We ran DFT (r2SCAN) on YNi4Cd (space group F-43m) (remark: the magnetic order is undecided) and found that its magnetic moment is 0.10 μB per atom.
We ran hybrid DFT (HSE06) on SrTiO3 (space group R-3) and found that its calculated band gap is 5.42 eV. Experimentally, SrTiO3 (perovskite) has a band gap of 3.2 eV (approximate value).
When CaSrGe (space group Pnma) is calculated with DFT (PBE), the atomic volume is 31.0 Å³ per atom. When it is measured, the volume is 30.77 Å³/atom (diffraction).
We ran DFT (r2SCAN) on Ho<sub>2</sub>CuGe<sub>4</sub>O<sub>12</sub> (space group P-1) and found that its mass density is 5.86 g/cm^3 and its energy above the convex hull of competing phases is 27 meV per atom.
When MnLiF<sub>4</sub> (space group P2<sub>1</sub>/c) is calculated with spin-polarised G0W0 from HSE06 (with PBE+U's spin-orbit coupling added), the conduction band edge spin splitting (HSE06+G0W0 with SOC) is 1.39 eV, the HSE06+G0W0 band gap with spin-orbit coupling is 6.13 eV and the HSE06+G0W0+SOC energy of the lowest empty d level relative to the conduction band minimum is 0.00 eV.
When Bi<sub>2</sub>YO<sub>4</sub>Cl (space group P4/mmm) is calculated with hybrid DFT (HSE06), the calculated smallest direct band-gap energy E<sub>g</sub>,dir is 2.87 eV, the mass density is 7.54 g/cm^3 and the energy above the convex hull of competing phases is -76 meV per atom.
We ran DFT (PBE) on MoVGaO<sub>7</sub> (space group Ama2) and found that its formation energy per atom is -2.04 eV/atom.
When Ru<sub>2</sub>ThB<sub>2</sub>(101) (space group Fddd) is calculated with DFT (r2SCAN), the work function Φ is 4.00 eV.
When RbMn2Cl6 (space group I-4m2) is calculated with r2SCAN+U, the maximum local moment m<sub>max</sub> is 4.22 Bohr magnetons, the saturation magnetization is 0.44 T, the Fermi-level spin polarization magnitude is 100 % and the E(lowest non-FM order) − E(FM) is 58 meV per magnetic atom.
We ran r2SCAN linear response on PtFe<sub>7</sub> (space group Im-3m) (transition: Curie) and found that its Weiss temperature from linear-response exchange parameters is 2263 K and its energy width of the spin-wave dispersion from a linear-response (LR) calculation is 807 meV.
We ran hybrid DFT (HSE06) on KLaPdO3 (space group C2/m) and found that its calculated band gap is 2.17 eV.
We ran r2SCAN+rVV10 on Na<sub>2</sub>GeS<sub>3</sub> (space group Cc) and found that its shear modulus of elasticity is 12 GPa and its modulus of elasticity in tension is 31 GPa.
When Cs2WCl6 (space group I4/mmm) is calculated with r2SCAN+rVV10, the degree of spin polarisation of a current flowing in the best direction is 0.0 %, the largest altermagnetic band splitting is 0.00 eV and the mean altermagnetic spin-splitting energy ⟨ΔE⟩ is 0.000 eV.
When V<sub>7</sub>O<sub>8</sub> (space group C2) is calculated with r2SCAN+U, the magnetic moment is 0.20 μB per atom.
We ran hybrid DFT (HSE06) on TlRbSbF<sub>5</sub> (space group Cm) and found that its calculated band gap is 4.48 eV.
When PdMgBiRbO<sub>6</sub> (space group P6<sub>3</sub>22) is calculated with r2SCAN+rVV10, the magnetic moment is 0.00 μB per atom.
We ran r2SCAN+rVV10 on CaSr<sub>4</sub>Sb<sub>4</sub> (space group Cmce) and found that its magnetic moment is 0.00 μB per atom.
When ReSCl (space group C2/m) is calculated with DFT (PBE), the mass density is 4.53 g/cm^3, the energy above the convex hull of competing phases is -14 meV per atom and the cohesive energy (E<sub>coh</sub>) is 4.79 eV/atom.
When α-LiGaO2 (space group R-3m) is calculated with hybrid DFT (HSE06), the calculated smallest direct band-gap energy E<sub>g</sub>,dir is 6.12 eV. Experimentally, LiGaO2 (Pna21) has a band gap of 5.6 eV (powder, optical band gap).
We ran DFT (PBE) on D019 Mg<sub>3</sub>Y and found that its magnetic moment is 0.00 μB per atom.
We ran G0W0 from r2SCAN on CaAlB3O7 (space group Cmme) and found that its calculated difference between the direct and fundamental G0W0 band gaps without excitonic effects is 0.00 eV.
We ran DFT (PBEsol) on La3Au3Sb4 (space group I-43d) and found that its atomic volume is 25.6 Å³ per atom.
When As<sub>3</sub>NS<sub>4</sub>Br<sub>2</sub> (space group Cm) is calculated with r2SCAN+D4, the magnetic moment is 0.00 μB per atom.
We ran DFT (r2SCAN) on V<sub>2</sub>FeAg<sub>2</sub>KO<sub>8</sub> (space group P-3) and found that its formation energy per atom is -1.91 eV/atom.
When Na2Hf3BS4 (space group R-3m) is calculated with DFT (r2SCAN), the formation energy per atom is -1.53 eV/atom.
We ran DFT (PBE) on rubidium dititanate (Rb<sub>2</sub>Ti<sub>2</sub>O<sub>5</sub>) (space group C2/m) and found that its mass density is 3.45 g/cm^3, its energy above the convex hull of competing phases is 12 meV per atom and its cohesive energy (E<sub>coh</sub>) is 5.74 eV/atom.
When W15Pd3In2 (space group P4/mmm) is calculated with DFT (r2SCAN), the mass density is 16.96 g/cm^3, the energy above the convex hull of competing phases is 108 meV per atom, the cohesive energy (E<sub>coh</sub>) is 6.87 eV/atom and the N(E<sub>F</sub>) is 0.53 per eV per atom.
When NiSbO4 (space group I41md) is calculated with r2SCAN+U, the mass density is 6.37 g/cm^3 and the N(E<sub>F</sub>) is 0.032 per eV per atom.
When Li<sub>5</sub>AsF<sub>2</sub> (space group P4/nmm) is calculated with DFT (r2SCAN), the mass density is 2.68 g/cm^3 and the cohesive energy (E<sub>coh</sub>) is 3.48 eV/atom.
We ran r2SCAN+rVV10 on ZnCaCsCl<sub>5</sub> (space group P-1) and found that its mass density is 3.09 g/cm^3, its energy above the convex hull of competing phases is -1 meV per atom and its cohesive energy (E<sub>coh</sub>) is 3.62 eV/atom.
When Ta<sub>2</sub>CCl<sub>2</sub> (space group P-3m1) is calculated with r2SCAN+rVV10, the atomic volume is 16.9 Å³ per atom.
When V<sub>2</sub>MnO<sub>5</sub> (space group P-1) is calculated with r2SCAN+U, the atomic volume is 12.2 Å³ per atom.